* Al2S2Se (Immm, orthorhombic): HSE06 mean atomic volume 19.2 Å³/atom
* Au2Ga2S3Se (C2, monoclinic): PBEsol mean atomic volume 21.3 Å³/atom
* LiZn2GaO4 (I-42m, tetragonal): HSE06 mean atomic volume 11.4 Å³/atom
* SnGe2C (R3m, rhombohedral), under 4 GPa: vdW-DF-cx mean atomic volume 18.9 Å³/atom
* zinc-blende SiGe (F-43m, cubic), (110) biaxial strain, ε = +1%: r2SCAN mean atomic volume 21.6 Å³/atom
* BaCaSb2N2 (P-4m2): PBEsol mean atomic volume 21.3 Å³/atom
* LaFeO3 (Imma): r2SCAN (remark: doubtful) mean atomic volume 12.2 Å³/atom; vs experiment: LaFeO3 (Pnma): volume = 12.14 Å³/atom (275 K, diffraction)
* CoIn2 (P4/mmm, tetragonal): SevenNet-0 (machine-learned potential) mean atomic volume 19.7 Å³/atom; vs experiment: CoIn2 (Fddd): volume = 18.46 Å³/atom (diffraction)
* tantalum phosphide (TaP) (I41md, tetragonal): LDA mean atomic volume 15.2 Å³/atom
* Rh2Sb (Fm-3m): PBEsol mean atomic volume 17.7 Å³/atom; vs experiment: Rh2Sb (Pnma): volume = 15.89 Å³/atom (diffraction)
* PdInNiSn2 (P3m1, trigonal): rMS-RPBEl mean atomic volume 19.5 Å³/atom
* Ti2MoZr6N3 (C2/m, monoclinic), -1% uniaxial strain parallel to [010]: PET-MAD-S 1.6 (machine-learned potential) mean atomic volume 16.8 Å³/atom
* Ta3Rh5 (Cmmm, orthorhombic): HSE06 mean atomic volume 15.1 Å³/atom
* Co4Ni4AsP3 (I4mm, tetragonal): PET-OMAD-S (machine-learned potential) mean atomic volume 11.2 Å³/atom
* CoSi (R-3m): GAM mean atomic volume 11.7 Å³/atom
* Hf8CuRuRh2 (I4/mmm, tetragonal): SOGGA11 mean atomic volume 19.3 Å³/atom